formula, space group, system, method, remark, result, expt.
BaCa2Ru2O7, P42/mnm, (111) surface, r2SCAN+rVV10, -, workfunction 2.9 eV, -
Ti5Si3Te, P2_1/c, -, DFT (r2SCAN), -, net magnetization 0.0 Bohr magnetons per atom, -
TiCo5, P4/mmm, (112) surface, DFT (r2SCAN), -, workfunction 4.5 eV, -
CsGaS2-mC64, C2/c, -, DFT (r2SCAN), -, bulk elastic modulus 30 GPa, -
SrCa15YCu31O64, P1, -, r2SCAN+U, -, cell volume per atom 11 Å^3/atom, -
Mg3Sn2B4, P-3m1, -, "r2SCAN+rVV10, with faces that a learned potential relaxed and DFT didn't", -, E_form of a 5 nm particle from MLFF-relaxed slabs not re-relaxed in DFT 0.025 eV/atom, -
BaHgO2, P6322, -, r2SCAN+rVV10, -, E_f -1.8 eV/atom, -
Zn8AuSb16F63, Cm, -, rev-vdW-DF2, -, cell volume per atom 15 Å^3/atom, -
CaMg8Hg22RuSe32, P-42m, -, r2SCAN+rVV10, -, cell volume per atom 28 Å^3/atom, -
Ag2Cs2SiTe4, Ibam, -, r2SCAN+rVV10, -, net magnetization 0.0 Bohr magnetons per atom, -
WV13S26, P-3, -, DFT (r2SCAN), the magnetic order is undecided, net magnetization 0.5 Bohr magnetons per atom, -
Zn2Si5O12, C2, -, r2SCAN+rVV10, -, E_f -2.7 eV/atom, -
(010) ZrPbCa2O6 surface, P2_1/c, -, DFT (r2SCAN), -, γ_surf 1.2 J/m2, -
Ti3O5 (trititanium pentaoxide), C2/m, (010)-oriented surface, DFT (r2SCAN), -, γ_surf 0.9 J/m2, -
FeB, Cmcm, transition: Curie, "r2SCAN linear response, Monte Carlo", -, Curie temperature from linear-response exchange parameters 852 K, FeB (Pnma): Curie temperature = 590 K (on an arc-melted and annealed sample)
TaNbC, Pnma, -, DFT (PBEsol), -, bulk elastic modulus 260 GPa, -